{"compound": "Pt-Au compound PtAu4", "space_group": "I4/m, #87", "method": "r2SCAN", "cell length a [Å]": 6.442, "c [Å]": 4.098, "density [g/cm3]": 19.20, "mean nearest-neighbour distance [Å]": 2.871, "average distance from Pt to its 12 nearest neighbors [Å]": 2.882}
{"compound": "CuBiOTe", "space_group": "P4/nmm, #129", "method": "r2SCAN", "cell length a [Å]": 4.026, "c [Å]": 9.645, "density [g/cm3]": 8.839, "mean nearest-neighbour distance [Å]": 2.499, "shortest O nearest-neighbour distance [Å]": 2.351, "first-shell O bond distance (max.) [Å]": 2.351, "experimental value": "a = 4.035, c = 9.516 Å (polycrystal, X-ray diffraction)"}
{"compound": "Bi2Si2O7", "space_group": "C2/m", "system": "at 12 GPa", "method": "r2SCAN", "cell length a [Å]": 6.955, "lattice constant b [Å]": 7.994, "c [Å]": 4.765, "density [g/cm3]": 7.408, "mean nearest-neighbour distance [Å]": 1.727, "shortest O nearest-neighbour distance [Å]": 1.606}
{"compound": "ZnIn4N4S", "space_group": "R3m, #160", "system": "biaxial ε∥ = -2%, (0001) plane", "method": "r2SCAN", "cell length a [Å]": 3.505, "c [Å]": 44.74, "density [g/cm3]": 6.414, "mean nearest-neighbour distance [Å]": 2.119, "shortest N nearest-neighbour distance [Å]": 1.936, "first-shell N bond distance (max.) [Å]": 2.186}
{"compound": "ZrSnS3Se", "space_group": "C2/m", "method": "r2SCAN", "cell length a [Å]": 12.90, "lattice constant b [Å]": 7.502, "c [Å]": 7.389, "density [g/cm3]": 4.320, "mean nearest-neighbour distance [Å]": 2.588, "lattice parameter β (conventional cell) [°]": 124.1}
{"compound": "beryllium cadmium mercury sulfide BeCdHgS3", "space_group": "P3m1, #156", "method": "PBEsol", "cell length a [Å]": 3.874, "c [Å]": 9.770, "density [g/cm3]": 5.469, "mean nearest-neighbour distance [Å]": 2.300}
{"compound": "strontium calcium oxide SrCaO2", "space_group": "P4/mmm, #123", "method": "HSE06", "cell length a [Å]": 3.532, "c [Å]": 4.990, "density [g/cm3]": 4.260, "mean nearest-neighbour distance [Å]": 2.495}
{"compound": "cadmium zinc sulfide CdZnS2", "space_group": "P3m1, #156", "method": "r2SCAN", "cell length a [Å]": 3.965, "c [Å]": 6.583, "density [g/cm3]": 4.483, "mean nearest-neighbour distance [Å]": 2.386, "shortest Zn nearest-neighbour distance [Å]": 2.323, "first-shell Zn bond distance (max.) [Å]": 2.397}
{"compound": "titanium vanadium carbide Ti2V3C4", "space_group": "C2/m, #12", "method": "r2SCAN", "cell length a [Å]": 9.797, "lattice constant b [Å]": 2.959, "c [Å]": 7.273, "density [g/cm3]": 5.333, "mean nearest-neighbour distance [Å]": 2.021, "lattice parameter β (conventional cell) [°]": 118.8}
{"compound": "Hg3Ga3Te2SeI3", "space_group": "P31m", "method": "HSE06+D3", "cell length a [Å]": 7.055, "c [Å]": 9.114, "density [g/cm3]": 6.450, "mean nearest-neighbour distance [Å]": 2.651}
{"compound": "strontium rhodium germanide SrRhGe3", "space_group": "I4mm, #107", "system": "at 5 GPa", "method": "r2SCAN", "cell length a [Å]": 4.378, "c [Å]": 9.987, "density [g/cm3]": 7.085, "mean nearest-neighbour distance [Å]": 2.576}
{"compound": "LiGaO2", "space_group": "I-42d", "method": "HSE06", "cell length a [Å]": 4.461, "c [Å]": 8.675, "density [g/cm3]": 4.181, "mean nearest-neighbour distance [Å]": 1.884, "experimental value": "LiGaO2 (orthorhombic, Pna21): density 4.175 g/cm³"}
{"compound": "potassium scandium chloride K3ScCl6", "space_group": "R-3, #148", "method": "HSE06", "cell length a [Å]": 7.727, "c [Å]": 18.09, "density [g/cm3]": 1.997, "mean nearest-neighbour distance [Å]": 2.692, "shortest Cl nearest-neighbour distance [Å]": 2.499, "first-shell Cl bond distance (max.) [Å]": 2.499}
{"compound": "scheelite-type ScVO4", "space_group": "I41/a", "system": "-0.75% biaxial strain in the (001) plane", "method": "r2SCAN", "cell length a [Å]": 4.815, "c [Å]": 10.70, "density [g/cm3]": 4.283, "mean nearest-neighbour distance [Å]": 1.798, "shortest V nearest-neighbour distance [Å]": 1.724, "first-shell V bond distance (max.) [Å]": 1.724, "experimental value": "unstrained ScVO4 (I41/amd): density 3600 kg/m³"}
{"compound": "magnesium zinc selenide MgZnSe2", "space_group": "P3m1, #156", "system": "at 4.5 GPa", "method": "r2SCAN", "cell length a [Å]": 4.004, "c [Å]": 6.580, "density [g/cm3]": 4.500, "mean nearest-neighbour distance [Å]": 2.432, "shortest Se nearest-neighbour distance [Å]": 2.407, "first-shell Se bond distance (max.) [Å]": 2.517}
{"compound": "Ag-In compound Ag5In", "space_group": "P-6m2, #187", "method": "r2SCAN", "cell length a [Å]": 2.984, "c [Å]": 14.27, "density [g/cm3]": 9.870, "mean nearest-neighbour distance [Å]": 2.907}
{"compound": "lutetium rhodium fluoride LuRhF6", "space_group": "R-3, #148", "method": "PBEsol", "cell length a [Å]": 5.396, "c [Å]": 14.20, "density [g/cm3]": 5.450, "mean nearest-neighbour distance [Å]": 1.988}
{"compound": "Sr3Ga3Ge2SbO14", "space_group": "P321", "method": "r2SCAN", "cell length a [Å]": 8.380, "c [Å]": 5.130, "density [g/cm3]": 5.125, "mean nearest-neighbour distance [Å]": 1.893, "shortest Ga nearest-neighbour distance [Å]": 1.834, "first-shell Ga bond distance (max.) [Å]": 1.868}
{"compound": "CdHg5Se2Te4", "space_group": "Cm, #8", "system": "at 1 GPa", "method": "r2SCAN", "cell length a [Å]": 14.99, "lattice constant b [Å]": 4.531, "c [Å]": 12.74, "density [g/cm3]": 7.562, "mean nearest-neighbour distance [Å]": 2.725, "shortest Se nearest-neighbour distance [Å]": 2.649}
{"compound": "AlBNP", "space_group": "Pmm2, #25", "system": "[001] axis strained uniaxially by +2.4%", "method": "r2SCAN", "cell length a [Å]": 2.763, "lattice constant b [Å]": 3.322, "c [Å]": 4.912, "density [g/cm3]": 3.049, "mean nearest-neighbour distance [Å]": 1.795, "shortest Al nearest-neighbour distance [Å]": 1.917}
{"compound": "indium gallium arsenide In5Ga2As7", "space_group": "I-4m2, #119", "method": "r2SCAN", "cell length a [Å]": 4.227, "c [Å]": 41.99, "density [g/cm3]": 5.481, "mean nearest-neighbour distance [Å]": 2.573}
{"compound": "GaAl2P2Sb", "space_group": "I-4m2", "system": "+3% biaxial strain in the (001) plane", "method": "r2SCAN", "cell length a [Å]": 4.147, "c [Å]": 16.65, "density [g/cm3]": 3.564, "mean nearest-neighbour distance [Å]": 2.464, "shortest P nearest-neighbour distance [Å]": 2.431, "first-shell P bond distance (max.) [Å]": 2.440}
{"compound": "Ag2ScBO4", "space_group": "I-4", "method": "r2SCAN", "cell length a [Å]": 4.834, "c [Å]": 8.287, "density [g/cm3]": 5.755, "mean nearest-neighbour distance [Å]": 1.768, "shortest B nearest-neighbour distance [Å]": 1.483, "first-shell B bond distance (max.) [Å]": 1.483}
{"compound": "Hg2Te2Se3S", "space_group": "Cm, #8", "system": "biaxial ε∥ = -1.5%, (001) plane", "method": "r2SCAN+D3(BJ)", "cell length a [Å]": 14.06, "lattice constant b [Å]": 3.887, "c [Å]": 7.854, "density [g/cm3]": 7.311, "mean nearest-neighbour distance [Å]": 2.549, "shortest Se nearest-neighbour distance [Å]": 2.516}